DFT results

tantalum diarsenide (I4/mmm) by r²SCAN (remark: doubtful: it includes the strain energy of another functional's geometry) → formation energy per atom -0.23 eV atom⁻¹
Nb1 S3 Te1 W1 (P3m1), biaxially strained by +0.8% in the (0001) plane by PBE+D3(BJ) → density of states within about 0.2 eV of the Fermi energy 0.848 states/eV per atom, strain energy per atom 1.825 meV atom⁻¹, half-trace of the in-plane stress tensor (compression negative) 0.295 GPa
Ge1 S4 Sb1 Y1 (I-4m2) by PBEsol → volume per atom 22.5 Å³ per atom
Ge1 Sb2 Se4 (I-4m2), at p = 1 GPa by PBE → ΔV/V_0 -1.863 %
LaAgNi (P-6m2) by vdW-DF → density of states within about 0.2 eV of the Fermi energy 0.720 states/eV per atom, mean Fermi speed 3.432 10⁵ m/s, elastic stiffness constant C11 80.05 GPa, elastic stiffness constant C12 95.20 GPa, elastic stiffness constant C13 45.31 GPa, elastic stiffness constant C33 73.76 GPa
Hf3Zr2C2N3 (Cm), -3% biaxial strain in the (100) plane by PBE → volume per atom 11.7 Å³ per atom
Co1 Fe1 (P-6m2), uniaxial strain ∥ [0001]: +1% by PBE (remark: doubtful) → volume per atom 10.4 Å³ per atom; vs measured: unstrained Co1 Fe1 (Pm-3m): volume 11.66 Å³/atom (diffraction)
Mn1 Rb1 Sb1 (P4/nmm), biaxially strained by +3% in the (001) plane by PBE0 → net magnetization 0.00 μB/atom
defect chalcopyrite cadmium gallium sulfide (I-4), uniaxial strain ∥ [100]: +1.5% by PBEsol → volume per atom 22.5 Å³ per atom; vs measured: unstrained CdGa2S4 (I-4): volume 22.37 Å³/atom (diffraction)
Au2 Se1 Te2, ultrathin sheet, using the Bi2Te2Se cell parameters by PBE (remark: doubtful) → density of states within about 0.2 eV of the Fermi energy 0.676 states/eV per atom
Bi1 Ge1 Sb1 Te4, ultrathin sheet, in-plane ε_xx = ε_yy = +2% by PBE (remark: without LO-TO splitting) → maximum zone-center phonon frequency (no LO-TO splitting) 167 1/cm
ordered Ge0.25Si0.75O2 (P3), biaxially strained by +2.4% in the (0001) plane by PBEsol → strain perpendicular to the (0001) plane -0.552 %
Mg1 Se1 Sn1 Te1 (P3m1) by r²SCAN → CBM effective mass 0.16 m₀
L12 AlNi3 by PBEsol → volume per atom 10.9 Å³ per atom
Bi2 Mg1 O6 Ti1 (R-3) by r²SCAN → calculated smallest direct gap 2.944 eV
Al3 P1 Sb2 (I-4m2) by WC → formation energy per atom -0.24 eV atom⁻¹
C2 Ge2 Si3 Ta1 (Pm) by PET-OMat-S (machine-learned potential) → B_0 132 GPa
ordered Hf0.5Ti0.5Mo0.5W0.5O4 (Pmmm) by revPBE (remark: doubtful: the average over energy may be far from the value at the Fermi level itself, and can even change the other way) → density of states within about 0.4 eV of the Fermi energy 0.459 states/eV per atom
In3 O6 Sc1 (R3), biaxially strained by +0.8% in the (0001) plane by LAK (remark: doubtful) → hole conductivity effective mass (directional harmonic mean) 2.165 m₀
Cd1 Mn1 S2 (Cm) by HSE06 → largest atomic spin magnetic moment 4.410 μ_B
ErNi4Ag (F-43m), -1% biaxial strain in the (001) plane by PBEsol → density ρ 10.62 g cm⁻³, mean nearest-neighbour distance 2.531 Å, shortest Ag–X distance (X in the first shell) 2.816 Å, largest Ag–ligand distance in the first coordination shell 2.959 Å, strain perpendicular to the (001) plane 1.122 %
niobium(IV) sulfide (P63/mmc) by PBE+D3(BJ) → density ρ 4.795 g cm⁻³, mean nearest-neighbour distance 2.465 Å, unit cell dimension a 3.300 Å, lattice parameter c 11.53 Å, average of the 6 shortest interatomic distances from the Nb site 2.465 Å; vs measured: density 4.41 g/cm³ (hexagonal), a = 3.33, c = 11.95 Å (X-ray diffraction)
C2 Si1 Ti1 (R3m) by r²SCAN → isotropic shear modulus μ (Hill approximation) 77.24 GPa, Young's modulus E in the Hill approximation 204.2 GPa, elastic stiffness constant C11 360.4 GPa, elastic stiffness constant C12 107.8 GPa, elastic stiffness constant C13 99.15 GPa
Hf1 N3 Zr2 (C2/m), uniaxial strain ∥ [001]: -1% by r²SCAN → largest Zr–ligand distance in the first coordination shell 2.330 Å, mean ε_trans 0.274 %
Hf2 Si4 Ta1 Ti1 (Pmmm) by PET-OMat-S (machine-learned potential) → formation energy per atom -0.40 eV atom⁻¹
ordered Mg0.5Cd0.5S0.5Se0.5 (P3m1), uniaxial strain ∥ [11-20]: +3.6% by PBEsol → mean ε_trans -1.375 %
Sc2 Se2 Te1 (I-4m2) by SevenNet-0 (machine-learned potential) → lowest optical-branch frequency at the BZ center (negative for an imaginary mode) 41.31 1/cm
Cs6 Ge2 Mn1 O8 (P-1) by r²SCAN → net magnetization 0.29 μB/atom
ordered HfSe0.5Te1.5 (Pm) by PBEsol (remark: doubtful) → density of states within about 0.2 eV of the Fermi energy 0.226 states/eV per atom
B3 Ta4 (R3m), using the Ta4C3 cell parameters by r²SCAN → density of states within about 0.2 eV of the Fermi energy 0.420 states/eV per atom
KNbO3 (Pm-3m), +1.5% biaxial strain in the (001) plane by PBEsol → volume per atom 13.0 Å³ per atom; vs measured: unstrained KNbO3 (P4mm): volume 12.98 Å³/atom (diffraction)
Al7As6Sb (R3m) by PET-OMAD-S (machine-learned potential) → elastic stiffness constant C44 30.92 GPa